Calculated properties

PdGaSn (space group F-43m), on the lattice of PdAlSn; MS-B86bl; calculated VBM–CBM gap 0.0 eV
ZnSnP2 (space group P-4m2), -1% biaxial strain in the (001) plane; MS2; strain energy 1.883 meV per atom; ⟨σ_∥⟩ (tension positive) -1.118 GPa
InAlSb2 (space group Pmmn); BEEF-vdW; volume per atom 26 Å³/atom
In3Ga2P3Sb2 (space group R3m), +3% uniaxial strain along [1-100]; MS-PBEl; calculated VBM–CBM gap 0.0 eV
LaAuGe2 (space group R-3m); PET-OMat-S (machine-learned potential); ΔE_f -0.6 eV/atom
orthorhombic Nb₅Ge (space group Cmmm); PBEsol; bulk modulus K 183 GPa
monoclinic In₂AlGa₃As₄P₂ (space group Cm); HSE06; average distance d_avg from Al to the 4 nearest atoms 2.450 angstrom; average distance d_avg from Ga to the 4 nearest atoms 2.466 angstrom
Sn2AlTaO6 (space group R-3); HSE06; calculated lowest direct bandgap 2.758 eV; harmonic average of the effective mass of holes over crystal directions 0.428 mₑ; shear modulus (VRH average) 86.97 GPa; Hill-averaged Young's modulus 217.0 GPa; elastic stiffness coefficient c11 284.1 GPa; elastic stiffness coefficient c12 92.34 GPa
CdI2-type HfSe₂, +0.8% uniaxial strain parallel to [1-100]; LDA; strain energy 0.407 meV per atom; uniaxial stress (+ tensile, − compressive) 0.955 GPa
GaNbO4 (space group C2/m); r2SCAN; volume per atom 12 Å³/atom; vs experiment: GaNbO4 (C2): volume = 12.59 Å³/atom (diffraction)
trigonal Mg₂CdZn₃O₆ (space group P3m1), (10-10) biaxial strain, ε_∥ = +1.6%, ε_⊥ = 0; LDA; calculated lowest direct bandgap 1.178 eV
trigonal AlBNP (space group P3m1), -2% uniaxial strain parallel to [1-100]; HSE06; calculated VBM–CBM gap 1.9 eV
tetragonal BaZnIn₃ (space group I4mm); HSE06; calculated VBM–CBM gap 0.0 eV
trigonal RbInSbH (space group P3m1), cell parameters taken from RbGaSbH; PBEsol; calculated lowest direct bandgap 1.209 eV
triclinic Cu₂GaAlSe₂S₂ (space group P1); HSE06; volume per atom 20 Å³/atom
BaMgBiH (space group P3m1); r2SCAN; CBM effective mass 0.25 mₑ
wolframite-type NiMoO₄, -2.4% uniaxial strain parallel to [100]; PBEsol (remark: not the ground state); volume per atom 10 Å³/atom
2H-ScCuO2 (space group P63/mmc), -2% uniaxial strain along [1-100]; r2SCAN; static ε_r 12
AgSnF6 (space group P-1), +1.5% biaxial strain in the (001) plane; OFR2; mean density of states in a window of roughly ±0.2 eV centred on E_F 0.619 states/eV per atom
SnPb3S8 (space group P422); PBEsol; ΔE_f -0.3 eV/atom
LaPtNi (space group Imma); PBEsol; ΔE_f -0.7 eV/atom
tetragonal LiInS₂ (space group P-4m2); PBEsol; volume per atom 22 Å³/atom; vs experiment: LiInS2 (Pna21): volume = 22.43 Å³/atom (diffraction)
orthorhombic Sc₂S₂Te (space group Immm); M11-L; harmonic average of the effective mass of holes over crystal directions 0.369 mₑ
monoclinic HfZrS₂Se₂ (space group C2/m); rVV10 (remark: without LO-TO splitting); highest Γ-point phonon frequency 296 1/cm
omega-phase Nb; GFN1-xTB (tight binding); minimum optical phonon frequency ω_min at the Γ point (imaginary modes negative) -118.9 1/cm
orthorhombic TiNbC₂ (space group Pmm2), cell parameters taken from WNbC₂; r2SCAN; mean density of states in a window of roughly ±0.2 eV centred on E_F 0.739 states/eV per atom; average Fermi velocity 2.852 10⁵ m/s
orthorhombic BaAl₂S₂Se₂ (space group Cccm); PET-OMat-S+D3(BJ) (machine-learned potential); bulk modulus K 34 GPa
trigonal Cd₂HgZnS₄ (space group P3m1); PBEsol; θ_D from the mean sound velocity 219.6 K
monoclinic HfZrTiS₆ (space group Cm), +2.4% uniaxial strain parallel to [010]; DD-RSH-CAM; calculated VBM–CBM gap 1.4 eV
cubic Ca₂Si (space group Fm-3m), +1.5% uniaxial strain parallel to [001]; LDA; calculated lowest direct bandgap 0.359 eV; vs experiment: unstrained Ca2Si (Pnma): band gap = 0.9 eV (298 K, from conductivity slope or optical absorption edge, not stated which)
orthorhombic Li₂CdSnTe₂Se₂ (space group Fmm2); MACE-MPA-0 (machine-learned potential); bulk modulus K 26 GPa
rhombohedral In₃Ga₂P₅ (space group R3m); SG4 (remark: doubtful: it includes the strain energy of another functional's geometry); ΔE_f -0.2 eV/atom